TaIr in Pnma, #62 by PBE -> volume 16.9 Å³ per atom [experiment: TaIr (Pmma): volume 15.47 Å³/atom (diffraction)]
eringaite (Ca3Sc2Si3O12) by DD-r2SCANH -> excess of the least direct gap over the band gap by DD-r2SCANH 0.00 eV
MnBr3 in P-31m, #162 by r2SCAN+rVV10 -> energy of formation -0.91 eV per atom
Co2TaAl in Fm-3m by PBE -> largest atomic moment 1.03 μB, magnetisation 0.44 T, size of the spin polarisation at Fermi level 99 %, lead of parallel spins over the best other order 59 meV per magnetic atom [experiment: ordered moment 0.75 μB (for Co), saturation moment per atom 0.375 μB]